Simulation summary

Crystal	Space group	observed	Method	Unit-cell parameter a [angstrom]
cubic CaZrO3	Pm-3m	a = 4.02 Å (diffraction)	PBEsol	4.098